DFT results

Formula & Symmetry & System & Method & Remark & Average volume per atom [Å³ per atom] & lab value \\
\hline
BeS & P-3m1 & - & r2SCAN+D3(BJ) & - & 15.6 & - \\
N2 Sr3 & P$\bar{3}$m1, No. 164 & - & r2SCAN meta-GGA & - & 25.3 & - \\
Mg5 Se2 Te3 & I$\bar{4}$m2, No. 119 & uniaxially strained by +1.6% along [001] & SevenNet-0 (machine-learned potential) & - & 31.4 & - \\
CdZn3Se2Te2 & R3m & - & r2SCAN+rVV10 & - & 26.7 & - \\
In2 Ni1 & I4/mcm, No. 140 & - & r2SCAN meta-GGA & - & 18.5 & - \\
Ba4AsSe2I & P2/m & - & PET-MAD-S 1.6+D3(BJ) (machine-learned potential) & - & 38.0 & - \\
H1 Li1 Rb2 Te1 & P4/mmm, No. 123 & - & GGA-PBEsol & - & 29.0 & - \\
Ag1 As1 Ca1 O4 & I$\bar{4}$, No. 82 & - & MACE-MPA-0 (machine-learned potential) & - & 18.5 & - \\
Ga1 Sb3 Zr2 & P$\bar{4}$m2, No. 115 & - & GGA-PBEsol & - & 21.9 & - \\
Ge1 Pb3 Sn2 & P3m1, No. 156 & - & GGA-PBEsol & - & 35.9 & - \\
Ge4As7N & R3 & - & HSE06 hybrid DFT & - & 19.0 & - \\
Bi1 Ga1 S2 & P2/c, No. 13 & - & DFT-LDA & - & 21.8 & - \\
Sc2N & P-3m1 & - & GGA-PBEsol & - & 15.8 & - \\
In4 Mg1 O8 Zn1 & F$\bar{4}$3m, No. 216 & uniaxially strained by -2.25% along [111] & PET-OMAD-S (machine-learned potential) & - & 12.7 & - \\
Al1 Mg1 Zr2 & Pmmm, No. 47 & - & DFT-LDA & - & 19.3 & - \\
Ca1 In2 Se4 & I422, No. 97 & - & GGA-PBEsol & - & 26.7 & - \\
Sn2Ge3C & Imm2 & - & MS-PBEl & - & 22.3 & - \\
MgLu2Ag & Fm-3m & - & AM05 & - & 22.9 & - \\
Zn2Cu3Ge & R-3m & - & PET-OMat-S (machine-learned potential) & - & 13.9 & - \\
Co1 Cu1 Ni1 Sn2 & P3m1, No. 156 & - & HSE12s+SOC & doubtful: the cell isn't fully relaxed & 16.4 & - \\
Hf4NiGa & I422 & - & r2SCAN meta-GGA & - & 18.7 & - \\
Ga5 N2 P1 Sb2 & R3m, No. 160 & - & GGA-PBEsol & - & 19.3 & - \\
S1 Te5 Zn6 & Cm, No. 8 & +2% isotropic strain within the (001) plane & HSE06+D3(BJ) & - & 26.1 & - \\
Cu2 P1 S8 Sb1 & C2, No. 5 & - & r2SCAN+D3(BJ) & - & 24.6 & - \\
Mg2HfTiO6 & R3 & +0.75% uniaxial strain along [0001] & GGA-PBEsol & - & 10.8 & - \\
Al1 Co2 Ni1 Pt1 Si1 & I2$_1$2$_1$2$_1$, No. 24 & -1.5% isotropic strain within the (100) plane & SG4 & - & 13.1 & - \\
Au6 Sb3 Se2 Te1 & Cm, No. 8 & - & GGA-PBEsol & - & 22.0 & - \\
Ge6SiC & R3m & +0.5% uniaxial strain along [0001] & GFN1-xTB (tight binding) & - & 21.2 & - \\
antiperovskite Mn$_4$N & Pm$\bar{3}$m, No. 221 & at 3 GPa & r2SCAN meta-GGA & - & 12.3 & Mn4N (Pm-3m) at ambient pressure: volume 11.57 Å³/atom (diffraction) \\
moganite (SiO2) & C2/c & +1.5% biaxial strain in the (010) plane & GGA-PBEsol & - & 13.5 & unstrained SiO2 (C2/c): volume 12.67 Å³/atom (298 K, diffraction) \\
Ba1 Ga2 In2 Mg4 Sr1 & Amm2, No. 38 & - & r2SCAN meta-GGA & - & 26.9 & - \\
Cd5 Hg1 S4 Te2 & R3, No. 146 & - & r2SCAN meta-GGA & - & 28.5 & - \\